At the G0W0@r2SCAN level, CoO(OH) (R3m) shows a least direct gap by G0W0 from r2SCAN of 2.77 eV and an excess of the least direct gap over the band gap by G0W0 from r2SCAN of 0.11 eV.

According to G0W0@r2SCAN, SiP (P63/mmc) has a least direct gap by G0W0 from r2SCAN of 2.71 eV and an excess of the least direct gap over the band gap by G0W0 from r2SCAN of 1.20 eV. Experimentally, SiP (Cmc21) has a band gap of 1.71 eV.

At the G0W0@r2SCAN level, SnPrNaSe3 (P3m1) (start: r²SCAN) (remark: 4f levels left out) shows a least direct gap by G0W0 from r2SCAN of 2.53 eV and an excess of the least direct gap over the band gap by G0W0 from r2SCAN of 0.35 eV.

According to G0W0@r2SCAN, BaSrSi (Pnma) (start: r²SCAN) has a least direct gap by G0W0 from r2SCAN of 0.37 eV and an excess of the least direct gap over the band gap by G0W0 from r2SCAN of 0.00 eV.